DFT results

DFT-PBEsol predicts that trigonal Ga2SrH2 in P-3m1 has a lattice constant a of 4.352 Å, a lattice constant c of 4.576 Å, a density of 5.068 g/cm³ and a mean distance to the nearest neighbour of 1.865 Å. When it is measured, a = 4.393, c = 4.699 Å (diffraction).

DFT-PBEsol predicts that tetragonal Zn2PdHf in P4/mmm (remark: doubtful) has a Drude plasma energy (along c) of 3.980 eV.

DFT (r2SCAN) predicts that tetragonal NbTiPb2O6 in P4/mmm has an energy of formation of -2.37 eV/atom.

hybrid DFT (HSE06) gives SrMg4 in Fmmm a density of states within about 0.4 eV of the Fermi level of 0.547 states/eV per atom and a highest zone-centre vibration of the computed cell of 268.7 cm⁻¹.